Crystal, Space group, System, experiment, Method, Result
ReCuPt4Ga2, R-3m, -, -, r2SCAN meta-GGA, density of states within about 0.2 eV of the Fermi energy 0.471 states/eV per atom; spin polarization near the Fermi level -1.76 %
Cl1 Mn2 P1, Cm, "biaxial ε∥ = +1.2%, (001) plane", -, GGA-PBEsol, cell parameter a 5.166 Å; b-axis length 2.993 Å; c-axis lattice parameter 7.613 Å; theoretical density 4.975 g/cc; average nearest-neighbor distance 2.243 Å; smallest first-neighbour distance of phosphorus 2.197 Å
ordered PtGe0.5Si0.5, Cm, -, -, DFT-LDA, average nearest-neighbor distance at the 10-coordinate Pt site 2.686 Å
Cd1 S1 Se1 Zn1, Pm, -2% uniaxial strain parallel to [010], "Cd0.5Zn0.5S0.5Se0.5 (wurtzite, P63mc): band gap 2.43 eV (film, 300 K, optical transmission)", HSE06@PBE, theoretical smallest valence-to-conduction band gap at the same k-point 1.757 eV